We ran r2SCAN meta-GGA on VW2O6 (P42/mnm) and found that its largest atomic moment is 1.51 μB, its magnetisation is 0.00 T, its size of the spin polarisation at Fermi level is 0.00 % and its lead of parallel spins over the best other order is -32.1 meV per magnetic atom.

When BeTiCl4 (Cmcm) is calculated with r2SCAN+U+rVV10, the largest atomic moment is 1.54 μB, the magnetisation is 0.00 T and the lead of parallel spins over the best other order is -29.9 meV per magnetic atom.

In experiments on BaMnO3 (P63cm), the ordered moment is 1.31 μB (for Mn, at 1.7 K, by neutron diffraction, on a powder). We ran r2SCAN+U on BaMnO3 (P63cm) and found that its largest atomic moment is 2.54 μB, its magnetisation is 0.00 T and its lead of parallel spins over the best other order is -99 meV per magnetic atom.

We ran r2SCAN meta-GGA on B-type Gd2Si2O7 (remark: the magnetic order is undecided) and found that its largest atomic moment is 6.88 μB, its magnetisation is 0.00 T and its lead of parallel spins over the best other order is -1 meV per magnetic atom.

As measured, MnS (α, Fm-3m) has an ordered moment of 5 μB (for Mn, 4.2 K). We ran r2SCAN meta-GGA on MnS (P63/mmc) and found that its largest atomic moment is 4.24 μB, its magnetisation is 0.00 T and its lead of parallel spins over the best other order is -221 meV per magnetic atom.

When TaCoCuAl (F-43m) is calculated with r2SCAN meta-GGA, the largest atomic moment is 0.84 μB, the magnetisation is 0.00 T, the size of the spin polarisation at Fermi level is 0.00 % and the lead of parallel spins over the best other order is -28 meV per magnetic atom.

When SrCu2Ge2O7 (Pnma) is calculated with r2SCAN+U, the largest atomic moment is 0.68 μB, the magnetisation is 0.00 T and the lead of parallel spins over the best other order is -34.9 meV per magnetic atom.

When Mn5Fe2H13 (P-31c) is calculated with r2SCAN meta-GGA, the largest atomic moment is 3.73 μB, the magnetisation is 0.00 T, the size of the spin polarisation at Fermi level is 0.00 % and the lead of parallel spins over the best other order is -163 meV per magnetic atom.